HgCd(SCN)4 (I-4): calculated and measured properties

Density
- calculated, r2SCAN: 3.16 g/cm³
- expt.: 3.3 g/cm³ (single crystal, measured density)
- expt.: 3.254 g/cm³ (tetragonal, X-ray density)
- expt.: 3.25 g/cm³ (calculated from X-ray cell)

Highest zone-center phonon (calculated without LO-TO splitting)
- calculated, r2SCAN: 2202 cm⁻¹
- calculated, PBEsol: 2163 cm⁻¹
- expt.: 2120 cm⁻¹ (FTIR absorption)

Lattice constant c
- calculated, r2SCAN: 4.24 Å
- expt.: 4.22 Å (tetragonal)
- expt.: 4.218 Å (tetragonal)
- expt.: 4.25 Å (single crystal, X-ray diffraction)

Lattice constant a
- calculated, r2SCAN: 11.62 Å
- expt.: 11.482 Å (tetragonal)
- expt.: 11.487 Å (X-ray diffraction)

Band gap
- calculated, r2SCAN: 2.85 eV
- calculated, PBEsol: 2.64 eV
- calculated, DD-r2SCANH with spin-orbit coupling: 4.79 eV
- calculated, r2SCAN+D4: 2.85 eV
- calculated, OFR2: 2.50 eV
- calculated, LDA: 2.43 eV
- calculated, rVV10: 2.43 eV
- calculated, r2SCAN+D3(BJ)-ATM: 2.85 eV
- calculated, HSE06: 3.60 eV
- calculated, AM05: 2.52 eV
- calculated, EV93: 2.83 eV
- calculated, DD-r2SCANH: 4.80 eV
- calculated, TASK: 3.27 eV
- calculated, SCAN0: 4.45 eV
- expt.: 3.27 eV